formula, system, method, theoretical minimum direct band gap [eV], observed
gray selenium (Se), -1% axial strain in the [0001] direction, PBEsol+D3(BJ), 0.514, unstrained Se (P3221): smallest direct gap 1.95 eV (at an unstated temperature)